rVV10 predicts that CoAsS4 in C2/m has an atomic volume of 18.7 Å³/atom. HSE06 gives Ba₃Sr₃P₃ICl₂ in Cm an atomic volume of 34.7 Å³/atom. r²SCAN predicts that CdBe₂S₂Se in Imm2 (-1.6% strain applied along the [100] axis) has an atomic volume of 18.1 Å³/atom. r²SCAN gives Ba2LaRuO6 in R-3 (-0.75% biaxial strain in the (0001) plane) (remark: not the ground state) an atomic volume of 15.6 Å³/atom. When unstrained Ba2LaRuO6 (P-1) is measured, the volume is 15.59 Å³/atom (diffraction). PBEsol gives PbSn₃Se₄ in Cmmm an atomic volume of 26.8 Å³/atom. rVV10 predicts that Ti₃Te₂ in I4/mmm has an atomic volume of 22.5 Å³/atom. rVV10 predicts that Sn₃Ge₃Se₂Te₄ in Cm (under 4.5 GPa pressure) has an atomic volume of 27.2 Å³/atom. PBEsol predicts that ordered Ba₀.₇₅Sr₀.₂₅C₂ in C2 has an atomic volume of 21.6 Å³/atom. MACE-MPA-0 (machine-learned potential) gives LaSc₂NS₂ in P3̄m1 an atomic volume of 17.7 Å³/atom. rMS-RPBEl predicts that cubic Zr2C in Fd-3m has an atomic volume of 17.5 Å³/atom. r2SCAN+SOC gives YHfCu₂ in P4/mmm an atomic volume of 18.7 Å³/atom. OFR2 predicts that MoP in P-6m2 (+1% biaxial strain in the (0001) plane) has an atomic volume of 14.5 Å³/atom. In the lab, unstrained MoP (P-6m2) shows a volume of 14.35 Å³/atom (diffraction).